DFT results

| crystal | symmetry | experimental value | method | vertex-corrected QSGW band gap [eV] | vertex-corrected QSGW direct band gap [eV] |
|---|---|---|---|---|---|
| Mg3ZnS4 | P-43m | - | QSGW with the vertex | 5.06 | 5.06 |
| NaLaOsH6 | F-43m | - | QSGW with the vertex | 4.31 | 4.49 |
| CdAlSbS | R3m | - | QSGW with the vertex | 1.38 | 1.38 |
| Ag2SnTe2Se | Cmc21 | - | QSGW with the vertex | 0.72 | 0.72 |
| wurtsalt ZnZrN2 | P3m1 | - | QSGW with the vertex | 3.47 | 4.16 |
| 4H-SiC | P63mc | band gap = 3.26 eV (4H, indirect); SiC (3C, F-43m): smallest direct gap = 6.0 eV (298 K) | QSGW with the vertex | 3.65 | 4.87 |
| Zr2N2Se | P63/mmc | - | QSGW with the vertex | 1.51 | 2.80 |
| CaHgO2 | R-3m | - | QSGW with the vertex | 5.26 | 5.81 |
| Pb2Ti3O8 | C2/m | - | QSGW with the vertex | 3.43 | 3.59 |
| antifluorite Rb2Te | Fm-3m | Rb2Te (phase not stated): band gap = 3.3 eV | QSGW with the vertex | 3.90 | 4.07 |
| Sr4HfO6 | R-3c | - | QSGW with the vertex | 7.11 | 7.12 |
| CaSn2O3 | Pnma | - | QSGW with the vertex | 3.17 | 3.22 |
| SrZnCl4 | I41/a | - | QSGW with the vertex | 8.09 | 8.09 |
| pyrite-type CdSe2 | Pa-3 | - | QSGW with the vertex | 1.74 | 1.98 |
| Al2WO6 | P-31m | - | QSGW with the vertex | 4.94 | 5.35 |
| ZnIn2SnAs4 | I-42m | - | QSGW with the vertex | 0.63 | 0.63 |
| Mg2Si2AsP3 | C2 | - | QSGW with the vertex | 2.24 | 2.24 |
| wurtzite-derived Mg2PN3 | - | optical gap = 5.0 eV (at an unstated temperature, by diffuse reflectance spectroscopy) | QSGW with the vertex | 6.22 | 7.09 |
| spinel ZnGa2O4 | Fd-3m | - | QSGW with the vertex | 5.98 | 6.18 |
| CaBiO3 | R3 | - | QSGW with the vertex | 3.56 | 3.83 |
| Ag2CdSiSe2S2 | C2 | - | QSGW with the vertex | 2.13 | 2.24 |
| chalcopyrite MgSiAs2 | - | band gap = 1.83 eV | QSGW with the vertex | 2.24 | 2.24 |
| Rb2O2 | Immm | - | QSGW with the vertex | 5.49 | 5.61 |
| Ag2B2SeS3 | C2 | - | QSGW with the vertex | 3.21 | 3.34 |